Calculated properties

At the RPBE level, orthorhombic tridymite (SiO2) (C2221) shows a mean atomic volume of 15.1 Å^3/atom. In experiments on it, the volume is 15.08 Å³/atom (diffraction).
At the MACE-MPA-0 (machine-learned potential) level, O3 Sb1 Ti1 (R3m) shows a mean atomic volume of 13.9 Å^3/atom.